[DFT-HSE06] BiPdPtO₆ (P3̄1c): calculated band gap = 0.0 eV
[r2SCAN+rVV10] C15H10N4 (P-1): electron density of states mass = 8.4 m_e, effective density of conduction states at 300 K = 6.1e+20 per cm³, distance to the next conduction band = 0.16 eV, hole mass = 6.0 m_e, hole density of states mass = 8.1 m_e, effective density of valence states at 300 K = 5.7e+20 per cm³
[DFT-r2SCAN] LaWN₃ (C2/c): calculated least direct gap = 2.76 eV, calculated band gap with spin-orbit coupling = 2.69 eV; vs experiment: LaWN3 (R3c): smallest direct gap = 2.2 eV (powder), band gap = 1.2 eV (powder)
[DFT-r2SCAN] GdScO₃ (P6₃/mmc): bulk modulus = 161 GPa
[DFT-r2SCAN] BaYOsO6 (P312): electron mass (in the ab plane) = 3.8 m_e, electron mass (along c) = 3.3 m_e
[DFT-r2SCAN] CsRbOsF₆ (P312): net magnetic moment = 0.2 μB/atom
[r2SCAN+rVV10] La₆CTe₅ (C2/m): states at the Fermi level = 0.57 per eV per atom
[DFT-r2SCAN] Co₂CrAl (P4/mmm): site moments (Co) = 1.00 μB, site moments (Cr) = 1.45 μB, site moments (Al) = -0.06 μB
[DFT-r2SCAN] Mg₅PdZn₂ (I4/mcm): states at the Fermi level per eV per atom of its element (Pd 4d) = 0.097, states at the Fermi level per eV per atom of its element (Zn 3d) = 0.005
[DFT-HSE06] Li₃CuI₄ (I4̄2m): calculated least direct gap = 4.41 eV, calculated band gap with spin-orbit coupling = 4.17 eV, calculated least direct gap with spin-orbit coupling = 4.17 eV
[DFT-r2SCAN] CaRh₅As₂ (Immm): plasma frequency = 3.62 eV, rms Fermi velocity = 3.75 ×10⁵ m/s, resistivity times mean free path = 15.5 ×10⁻¹⁶ Ω m², lowest plasma frequency = 3.06 eV, highest plasma frequency = 3.88 eV, resistivity times mean free path along best axis = 14.0 ×10⁻¹⁶ Ω m²
[DFT-r2SCAN] YMgRhIn₃ (Pmma): formation energy = -0.6 eV/atom
[DFT-r2SCAN] ScMgZn (P63/mmc): absorption of a small sphere in water (400 to 700 nm) = 19 μm²/μm³, absorption of a small sphere in water (700 to 1350 nm) = 8.3 μm²/μm³
[DFT-r2SCAN] Ag₄Si (P4̄2₁c): electrons per atom (filled shells, Ag 4d) = 9.8, band centre from the Fermi level (filled shells, Ag 4d) = -5.10 eV, electrons per atom (filled shells, Si 3p) = 3.6, band centre from the Fermi level (filled shells, Si 3p) = -3.45 eV
[DFT-HSE06] SrCuS2 (Cmcm): calculated band gap = 0.0 eV
[DFT-r2SCAN] Ti3Pd2Al2 (R-3m): formation energy = -0.6 eV/atom
[DFT-r2SCAN] V₅Si₂P (I4/mcm): electrons per atom (filled shells, V 3d) = 4.1, band centre from the Fermi level (filled shells, V 3d) = -2.29 eV, electrons per atom (filled shells, Si 3p) = 3.0, band centre from the Fermi level (filled shells, Si 3p) = -4.40 eV, electrons per atom (filled shells, P 3p) = 3.8, band centre from the Fermi level (filled shells, P 3p) = -5.07 eV
[DFT-r2SCAN] Mg₂Au₄ZnSn (R3̄m): resistivity times mean free path along worst axis = 13.0 ×10⁻¹⁶ Ω m²
[DFT-r2SCAN] BaF (R-3m): interband ε2 (3 eV) = 1.0, interband ε2 (5 eV) = 0.61
[r2SCAN+rVV10] Sr₂PdAl (R3m): elastic constant (C11) = 47.8 GPa, elastic constant (C12) = 30.7 GPa, elastic constant (C13) = 13.8 GPa, elastic constant (C33) = 25.2 GPa, elastic constant (C44) = 6.9 GPa, elastic constant (C14) = 2.6 GPa
[r2SCAN+rVV10] CsK₂TeCl (Cmcm): volume = 43 Å³/atom
[r2SCAN+rVV10] Ba₄IrAuI₂ (P2/m): interband ε2 (3 eV) = 5.4, interband ε2 (5 eV) = 5.3
[r2SCAN+U+rVV10] Fe₂SnBr₈ (C2/m): calculated least direct gap = 1.30 eV, calculated band gap with spin-orbit coupling = 1.29 eV
[r2SCAN+rVV10] FrCu₂ICl₂ (P2₁/m): mean electron effective mass = 0.36 m_e